| Compound | Space group | System | Theory | Remark | Result | measured |
|---|---|---|---|---|---|---|
| Cr3Te4 | C2/m | -1% biaxial strain in the (010) plane | DFT (PBE) | - | first-shell Te bond distance (max.) 2.845 Å; ε⊥ (normal to the (010) plane) 0.790 % | - |
| MgZnSe2 | P-4m2 | +0.5% biaxial strain in the (100) plane | DFT (PBE) | - | mean atomic volume 25.4 Å^3/atom | - |
| PbCdS2 | P4/mmm | - | DFT (PBEsol) | - | c33 142.5 GPa; c44 21.59 GPa; VRH Poisson's ratio 0.300; vL (polycrystal) 3.946 km/s; transverse acoustic velocity vT in polycrystalline form 2.110 km/s; θD^el 247.6 K | - |
| Sc4InAlN6 | C2/m | +2% [001] uniaxial strain | PET-OMat-S (machine-learned potential) | - | energy relative to the unstrained structure 4.451 meV/atom; stress along the uniaxial loading direction (positive for tension) 6.253 GPa | - |
| Zr3NbO8 | R-3m | - | revPBE | - | enthalpy of formation -3.07 eV per atom | - |
| YScGaN3 | P3m1 | - | PET-OMAD-S+D3(BJ) (machine-learned potential) | - | bulk modulus B 195 GPa | - |
| CaAuNiP2 | I-4m2 | - | MACE-MPA-0 (machine-learned potential) | without LO-TO splitting | highest Γ-point phonon frequency 350 cm⁻¹ | - |
| Ag3Sb | Pm-3m | at 20 GPa | DFT (PBEsol) | - | mean atomic volume 16.2 Å^3/atom | Ag3Sb (Pmm2) at ambient pressure: volume 18.93 Å³/atom (diffraction) |
| Ni | Fm-3m | - | DFT (PBE) | - | bulk modulus B 196 GPa | bulk modulus 186 GPa (300 K) |
| PdNiSi2 | Pmn2_1 | under biaxial strain of -0.5% in the (100) plane | SevenNet-l3i5 (machine-learned potential) | - | mean atomic volume 13.6 Å^3/atom | - |
| Hf4TiCN4 | R3m | -1.5% biaxial strain in the (10-10) plane | DFT (PBE) | - | mean atomic volume 11.2 Å^3/atom | - |
| TiCoSi | P-62m | under biaxial strain of +0.5% in the (0001) plane | SevenNet-0 (machine-learned potential) | - | mean atomic volume 13.0 Å^3/atom | - |
| InPO3 | R32 | - | DFT (PBE) | - | lowest optical phonon frequency at Γ (imaginary shown as negative) -410.7 cm⁻¹ | - |
| Hg2Zn5S6Te | R3m | under biaxial strain of -2% in the (0001) plane | DFT-LDA | - | computed band gap 0.00 eV | - |
| Sr2AlNbO6 | P4/mmm | -1% biaxial strain in the (100) plane | SevenNet-l3i5 (machine-learned potential) | - | mean atomic volume 12.3 Å^3/atom | - |
| MgZn2 | C2/c | - | DFT-LDA | - | electronic density of states near the Fermi level (within about 0.2 eV) 0.256 states/eV per atom | - |